With DFT (PBEsol), we obtain for rock-salt LaSe [Fm-3m] a mean atomic volume of 27.8 Å³/atom. Experimentally, LaSe (Fm-3m) has a volume of 27.65 Å³/atom (diffraction). With r²SCAN+D3(BJ), we obtain for trigonal SnPBr [P3m1] a mean atomic volume of 26.9 Å³/atom.